Q: What does SevenNet-0 (machine-learned potential) give for rhombohedral Rh4VMg3 (space group R-3m)?
A: The volume is 14.8 Å³/atom.

Q: What does r2SCAN give for monoclinic Al5Cu2AgNi2 (space group C2/m) (biaxially strained by -1.2% in the (010) plane)?
A: The volume is 13.7 Å³/atom.

Task: estimate the PBEsol+U+SOC result for Ce5P4S (space group Immm).
Answer: magnetic moment 0.18 μB/atom

Task: estimate the WC result for VHfS4 (space group I-4) (no spin).
Answer: density of states within about 0.4 eV of the Fermi level 0.878 states/eV per atom

In the lab, unstrained AgGaO2 (R-3m) shows an optical gap of 2.38 eV (optical onset).
Q: What does MVS give for α-silver gallate (space group R-3m) ((0001) biaxial strain, ε∥ = +2.25%, ε⊥ = 0)?
A: The calculated band gap is 1.25 eV.

Q: What does r2SCAN give for tetragonal RuCoCaGe2 (space group I-4m2) (uniaxial strain ∥ [001]: +1.6%)?
A: The density of states within about 0.2 eV of the Fermi level is 0.564 states/eV per atom, the energy relative to the unstrained cell is 1.412 meV/atom and the uniaxial stress, positive in tension is 1.736 GPa.

Task: estimate the RPA@PBEsol result for L12 Ni3Co (remark: doubtful: it includes the strain energy of another functional's geometry).
Answer: formation energy 0.01 eV/atom

Q: What does PET-OMat-S (machine-learned potential) give for trigonal ThLi2As2 (space group P-3m1)?
A: The elastic constant C44 is 30.25 GPa, the Poisson's ratio (Hill average) is 0.223, the longitudinal speed of sound in a polycrystal is 4.096 km/s, the transverse speed of sound in a polycrystal is 2.445 km/s and the elastic Debye temperature is 285.7 K.

Q: What does LDA give for monoclinic SnGe12Pb3 (space group Pm)?
A: The density of states within about 0.4 eV of the Fermi level is 0.080 states/eV per atom.

Q: What does r²SCAN-L give for monoclinic PdGeSe4 (space group P2/m) ((100) biaxial strain, ε∥ = +3%, ε⊥ = 0)?
A: The density of states within about 0.2 eV of the Fermi level is 0.158 states/eV per atom.

Q: What does PET-OMat-S (machine-learned potential) give for Ti3Co3Ge2Si (space group P-62m)?
A: The elastic constant C44 is 104.0 GPa, the Poisson's ratio (Hill average) is 0.287, the longitudinal speed of sound in a polycrystal is 6.429 km/s, the transverse speed of sound in a polycrystal is 3.514 km/s and the elastic Debye temperature is 490.3 K.

Q: What does PBEsol give for tetragonal Tl3ZnNi4La2 (space group P-4m2)?
A: The formation energy is -0.17 eV/atom.